Calculated properties

Compound & Space group & System & Theory & Remark & Result & expt. \\
\hline
L12 LaSn3 & - & - & DFT (PBEsol) & - & longitudinal speed of sound in a polycrystal 3.446 km/s; transverse speed of sound in a polycrystal 1.897 km/s; elastic Debye temperature 209.9 K & Debye temperature = 205 K (calorimetric, experimental value quoted from Bucher et al.) \\
HfZrO4 & Pc & 16 GPa & PET-OMAD-S (machine-learned potential) & - & volume 10.3 Å³ per atom & - \\
AgLiSO4 & P6_3 & - & DFT (PBE) & without LO-TO splitting & highest zone-center phonon frequency 1123 cm⁻¹ & - \\
LiCuCoF6 & Cmm2 & - & r2SCAN meta-GGA & - & largest spin moment on one atom 3.200 μB & - \\
SnSi3C2Ge2 & Pmm2 & (001) biaxial strain, ε = +2% & r2SCAN meta-GGA & - & density of states within about 0.2 eV of the Fermi level 0.212 states/eV per atom; energy relative to the unstrained cell 7.621 meV/atom; mean in-plane stress, positive in tension 3.594 GPa & - \\
W2MoS3Se3 & - & ultrathin sheet & HSE03 & - & calculated band gap 1.99 eV & - \\
TaZr3C4 & P-6m2 & - & revPBE & - & calculated band gap 0.00 eV & - \\
TiW2NbCo8 & P3m1 & - & vdW-DF-C09 & doubtful: it includes the strain energy of another functional's geometry & formation energy -0.15 eV per atom & - \\
FeNi2 & I4/mmm & - & SevenNet-0 (machine-learned potential) & without LO-TO splitting & highest zone-center phonon frequency 289 cm⁻¹ & - \\
PtPdSe2S2 & - & ultrathin sheet & DFT (PBE) & - & lattice constant a 5.614 Å; lattice constant b 5.741 Å; mean distance to the nearest neighbour 2.305 Å; height between the outermost atoms 1.398 Å; shortest distance from Pt to its first shell of neighbours 2.322 Å; longest distance from Pt to its first shell of neighbours 2.451 Å & - \\
zinc-blende InAs & F-43m & +1.5% uniaxial strain along [111], other dimensions held & PET-OMat-S (machine-learned potential) & - & energy relative to the unstrained cell 1.939 meV/atom; uniaxial stress, positive in tension 1.390 GPa & - \\
InGaSb2 & P3m1 & (0001) biaxial strain, ε = -1% & PET-OMat-S+D3(BJ) (machine-learned potential) & without LO-TO splitting & highest zone-center phonon frequency 208 cm⁻¹ & - \\